First-principles data

CaI4 (P-1) | HSE06 | calculated E_g^dir 2.17 eV
AgGaTeS (Cc) | HSE06 | calculated E_g^dir 1.63 eV
Ge3C6O6N2H14 (P2_12_12) | HSE06+D3 | calculated E_g^dir 5.55 eV | volumetric mass density 2.47 g/cm3 | signed distance to the hull of all other phases (positive above) 58 meV per atom
SbO2(OH) (P2_1/c) | HSE06 | calculated E_g^dir 3.76 eV
Mo2TeSe3 (P3m1) | HSE06 | calculated E_g^dir 1.35 eV [lab value: Mo2TeSe3 (alloy, P63/mmc): optical gap = 1.42 eV (1 layer, photoluminescence peak)]
CdGaSbS (R3m) | HSE06 | calculated E_g^dir 0.87 eV | calculated E_gap with SO coupling 0.65 eV
Al2SeS2 (Cc) | HSE06 | calculated E_g^dir 3.24 eV
K3I2Br (P-3m1) | HSE06 | calculated E_g^dir 4.86 eV
Na3Ca4(PO4)3(TeO3) (P6_3) | HSE06 | calculated E_g^dir 6.26 eV
SrMgF4 (Cmc21) | HSE06 | calculated E_g^dir 9.15 eV
double perovskite strontium nickel tungstate (I4/m) | HSE06 | calculated E_g^dir 4.33 eV [lab value: band gap = 3.3 eV (powder, UV-vis diffuse reflectance)]
palladium(II) diphosphate (C2/c) | HSE06 | calculated E_g^dir 2.96 eV | calculated E_gap with SO coupling 2.86 eV
Li2SnN2 (P-3m1) | HSE06 | calculated E_g^dir 3.44 eV
Mg2GeSiN4 (Pc) | HSE06 | calculated E_g^dir 5.09 eV
ScSe5 (P21/c) | HSE06 | calculated E_g^dir 1.68 eV
Li2PbGeS4 (I-42m) | HSE06 | calculated E_g^dir 3.09 eV | calculated E_gap with SO coupling 2.14 eV [lab value: optical gap = 2.41 eV (reported as an indirect gap, at an unstated temperature)]